First-principles data

AgBa₂O₆I in Fm-3m, cubic
functional: PBEsol
remark: doubtful
average nearest-neighbor distance: 2.166 Å

Zn₂Pt in Fm-3m, cubic
functional: MACE-MPA-0 (machine-learned potential)
VRH shear modulus G: 13.39 GPa
E_VRH: 38.46 GPa
elastic stiffness constant C11: 115.4 GPa
elastic stiffness constant C12: 93.60 GPa
elastic stiffness constant C44: 15.36 GPa
Poisson's ratio (Voigt–Reuss–Hill average): 0.436

MoFe₂ in P6₃/mmc, hexagonal, under uniaxial strain of -1% in the [11-20] direction
functional: CHGNet 0.3.0 (machine-learned potential)
strain energy per atom: 0.477 meV atom⁻¹
uniaxial stress σ (positive in tension): -1.264 GPa

NbTaK₂O₆ in P4/mmm, tetragonal
functional: PBEsol
cell volume per atom: 12.6 A^3/atom

TaS₂, sheet
functional: PBE
remark: without LO-TO splitting
maximum zone-center phonon frequency (no LO-TO splitting): 385 cm⁻¹

AlB₅P₆ in Amm2, orthorhombic
functional: PBE+D3(BJ)
ρ_calc: 2.261 g/cm³
average nearest-neighbor distance: 1.883 Å
lattice parameter a: 6.830 Å
b lattice parameter: 3.281 Å
lattice constant c: 17.50 Å
avg. 1NN shell distance (P site): 1.880 Å

AlN, under uniaxial strain of -2% in the [0001] direction
functional: PBEsol
cell volume per atom: 10.5 A^3/atom
measured: unstrained AlN (P63mc): volume = 10.43 Å³/atom (diffraction)

LaCsCl₄ in R-3m, rhombohedral, under 6 GPa pressure
functional: SevenNet-0 (machine-learned potential)
minimum optical phonon frequency ω_min at the Γ point (imaginary modes negative): 50.16 cm⁻¹

Ta₄C₃ in R3m, rhombohedral
functional: WC
calculated band gap: 0.00 eV

ordered AlP₀.₅Sb₀.₅ in R3m, rhombohedral, under biaxial strain of -2.4% in the (11-20) plane
functional: LDA
remark: doubtful: the gap is so narrow that the bands may be crossed or inverted
calculated band gap: 0.06 eV

AlInZn₃O₆ in R3m, rhombohedral
functional: SCAN
harmonic mean of the directional hole effective masses: 0.932 m_0

MnS in R-3m, +1.6% uniaxial strain along [0001]
functional: WC
net magnetization: 0.00 μB per atom

CuO in P6₃mc, hexagonal
functional: HSE06
remark: doubtful
net magnetization: 0.50 μB per atom

MgGeTi₂O₆ in R3, rhombohedral
functional: GLLB-SC
calculated band gap: 2.59 eV

Sn6C5 in C2/m
functional: PBE+D3
cell volume per atom: 15.8 A^3/atom

ReMo₃S₅Se₃ in Pm, monoclinic, (001) plane strained biaxially by +1.5%, remaining dimensions unchanged
functional: PBE+D3(BJ)
electronic density of states near the Fermi level (within about 0.4 eV): 0.289 states/eV per atom
strain energy per atom: 5.253 meV atom⁻¹
avg. in-plane stress (+ = tension): 3.274 GPa

ordered Cd₀.₅Zn₀.₅S in P3m1, trigonal
functional: SevenNet-0 (machine-learned potential)
remark: without LO-TO splitting
maximum zone-center phonon frequency (no LO-TO splitting): 294 cm⁻¹

Sn₂SiGeO₈ in P1, triclinic, under biaxial strain of +1.6% in the (010) plane
functional: PBEsol
cell volume per atom: 18.5 A^3/atom

SnGeTe2 in Pmn21, at 2 GPa
functional: rev-vdW-DF2
lattice parameter a: 4.248 Å
b lattice parameter: 11.71 Å
lattice constant c: 4.521 Å
ρ_calc: 6.594 g/cm³
average nearest-neighbor distance: 2.877 Å
minimum distance from Ge to its nearest neighbors: 2.771 Å

SnZn₃Au₃Ge in Pm, monoclinic
functional: rSCAN
calculated band gap: 0.00 eV

CuIr in P-6m2, hexagonal
functional: SevenNet-0 (machine-learned potential)
compression modulus: 262 GPa

Al₂InAs₃ in P3m1, trigonal, keeping the InAl₂Sb₃ lattice
functional: PBEsol
elastic stiffness constant C44: 24.13 GPa
Poisson's ratio (Voigt–Reuss–Hill average): 0.019
polycrystalline longitudinal sound velocity: 3.842 km s⁻¹
polycrystalline shear wave velocity: 2.690 km s⁻¹
Debye characteristic temperature from elastic data: 276.8 K

ordered Sn₀.₅Ge₀.₅ in C2/m, monoclinic
functional: LDA
minimum optical phonon frequency ω_min at the Γ point (imaginary modes negative): 46.74 cm⁻¹

L12 Pt₃Ti in Pm-3m, cubic
functional: r²SCAN
minimum optical phonon frequency ω_min at the Γ point (imaginary modes negative): 101.8 cm⁻¹

Mn₂Na₂K₄O₇ in P2₁/c, monoclinic
functional: PBE+U
cell volume per atom: 17.7 A^3/atom

Mo₃NbTa in R3m, rhombohedral, under uniaxial strain of +1.2% in the [1-100] direction
functional: r²SCAN
cell volume per atom: 16.6 A^3/atom

Na3PaF8 in I4/mmm, +2.4% uniaxial strain along [001]
functional: r²SCAN+rVV10
strain energy per atom: 2.205 meV atom⁻¹
uniaxial stress σ (positive in tension): 2.251 GPa

HfTiVN3 in I4mm, +2.4% biaxial strain in the (001) plane
functional: PBEsol
strain component in the direction normal to (001): -1.065 %

Zn₅CdO₆ in Cm, monoclinic
functional: r²SCAN
calculated smallest valence-to-conduction band gap at the same k-point: 0.848 eV

W₂ZnMgO₈ in P2, monoclinic, ε = +2.4% along [001], all other strain components zero
functional: PBEsol
electron effective mass m*: 2.14 m_0

L10 NiFe in P4/mmm, +1.5% uniaxial strain along [100], other dimensions held
functional: PBEsol
net magnetization: 1.59 μB per atom
measured: unstrained Fe0.5Ni0.5 (alloy, Fm-3m): saturation moment per atom = 1.56 μB (single crystal, 300 K, disordered, volume magnetization)

Bi₂O₂Se in I4/mmm, tetragonal, under biaxial strain of +1.6% in the (001) plane
functional: HSE06@PBE
calculated band gap: 0.97 eV